Computed values

- chalcopyrite ZnSnP2 (I-42d), N substituting for P, 1 in 16: HSE06 calculated largest eigenvalue gap in the neighborhood of the Fermi level 1.164 eV, calculated HOMO-LUMO energy gap ΔEHL 1.164 eV; vs experiment: ZnSnP2 (chalcopyrite, I-42d): band gap 1.45 eV (300 K, direct, undoped)
- ordered Sc₀.₄Al₀.₆N (Imm2), P_N (next to 4 Al), 1 out of 25: MACE-MPA-0 (machine-learned potential) ΔE_sub 2.41 eV
- CsAgO (I4/mmm): HSE06 unit-cell edge length a 10.34 Å, cell parameter along the c axis 6.239 Å; vs experiment: a = 10.243, c = 6.168 Å (diffraction)
- PtCu₃Al₃ (R3m), Zn_Al (next to 9 Al and 3 Pt), 1 out of 12: PBEsol ΔE_sub 0.34 eV
- TiRh₆Au₂ (Immm): LDA (remark: doubtful: it includes the strain energy of another functional's geometry) formation energy referenced to the I4/mmm phases of TiRh₈ and TiAu₈ 40.26 meV per atom
- AgCuF6 (R-3), Au substituting for Cu, 1 in 4: r2SCAN unit-cell edge length a 5.136 Å, cell parameter along the c axis 13.73 Å, average nearest-neighbor distance at the 6-coordinate dopant site 1.907 Å, relative variation of the volume per atom 4.721 %
- Ti₃RuZn₂ (P4/mmm): PBEsol E_f -0.39 eV atom⁻¹
- stannite-type copper cadmium tin selenide: HISS+SOC (remark: doubtful) calculated largest eigenvalue gap in the neighborhood of the Fermi level 0.922 eV; vs experiment: band gap 0.89 eV
- YScB₄ (P6/mmm), Y_Sc⁰, supercell of 24 atoms: rev-vdW-DF2 density of states within about 0.4 eV of the Fermi energy 0.323 states/eV per atom
- BaTiNiAs₂ (100) (I4̄m2), 10.0 Å thick: HSE06 maximum site-projected spin moment 0.741 Bohr magnetons
- Nb8Rh (I4/mmm), (110) surface, 13.7 Å film: HSE06 electron work function 4.64 eV
- KSnH (010) (P2₁/m), 9.2 Å thick: sX-LDA ionization energy 3.25 eV